## cubic Rh2AlSi [Fm-3m]
r2SCAN results
maximum local magnetic moment: 0.33 μB
net magnetization: 0.17 T
magnitude of the spin polarisation P at the Fermi energy: 15 %
lowest energy among non-FM spin configurations, referenced to FM: 13 meV per magnetic atom

## LuOI [P4/nmm]
r2SCAN+rVV10 results
atomic volume: 23 Å^3/atom
observed: volume = 22.80 Å³/atom (293 K, diffraction)